Computed values

crystal & symmetry & system & method & remark & result & measured \\
\hline
SnNb2O6 & C2/c & - & PBE & - & formation energy from the elements -2.38 eV atom⁻¹ & - \\
pyrite-type SiAs$_{2}$ & Pa-3, no. 205 & structure from r2SCAN relaxation & GLLB-SC & - & calculated energy gap 0.00 eV & - \\
Sc$_{2}$Al intermetallic & P6$_{3}$/mmc, no. 194 & - & r²SCAN+D4 & - & m$_{spin}$(Sc) 0.31 μB & - \\
B2 YCu & - & - & MS2 & - & mean atomic volume 20.6 Å³ per atom & - \\
lanthanum boride LaB$_{6}$ & Pm-3m, no. 221 & - & PBE0 & - & incompressibility 184 GPa & bulk modulus = 173 GPa (CaB6 type) \\
nickel oxide NiO & Fm-3m, no. 225 & - & BLYP & - & c$_{33}$ 290 GPa; c$_{44}$ 66.0 GPa; c$_{66}$ 66.0 GPa & C44 = 105 GPa (298 K, ultrasonic) \\
rutile-type IrO$_{2}$ & - & - & r²SCAN0 & - & total magnetic moment per atom 0.33 μB/atom & - \\
B1 AgBr & - & - & PET-OMATPES (a learned potential that was trained on r²SCAN), at its own relaxed structure and not DFT's & - & mean atomic volume 24.2 Å³ per atom & volume = 24.07 Å³/atom (diffraction) \\
LaV$_{2}$Al$_{20}$ intermetallic & Fd-3m, no. 227 & - & B3LYP & - & total magnetic moment per atom 0.02 μB/atom & - \\
barium mercury sulfide Ba$_{2}$HgS$_{5}$ & Pnma, no. 62 & - & r2SCAN & - & formation energy from the elements -1.36 eV atom⁻¹ & - \\
lithium palladium boride Li$_{2}$Pd$_{3}$B & P4$_{3}$32, no. 212 & - & AM05 & - & compressional wave velocity v$_{p}$ 4.89 km/s; transverse speed of sound 2.19 km/s; Debye temperature T$_{D}$ 311 K & Debye temperature = 221 K (polycrystal, calorimetric, normal state in 7 T, relaxation calorimetry) \\
Li2WO4 & R-3 & - & BEEF-vdW & - & mean atomic volume 14.3 Å³ per atom & volume = 13.61 Å³/atom (diffraction) \\
rock-salt CaO & Fm-3m, no. 225 & - & MACE-MPA-0 (a learned potential that was trained on PBE), at its own relaxed structure and not DFT's & - & mean atomic volume 14.1 Å³ per atom & volume = 13.97 Å³/atom (293 K, diffraction) \\
CoFe2O4 & Imma & - & revPBE+D3 & D3 may have made this false & mean atomic volume 10.3 Å³ per atom & - \\
Ga$_{2}$SnGeS$_{6}$ & Fdd2, no. 43 & - & optB86b-vdW & - & calculated energy gap 1.21 eV & - \\
δ′-LiAl3 & Pm-3m & - & HSE06 & - & formation energy from the elements -0.11 eV atom⁻¹ & - \\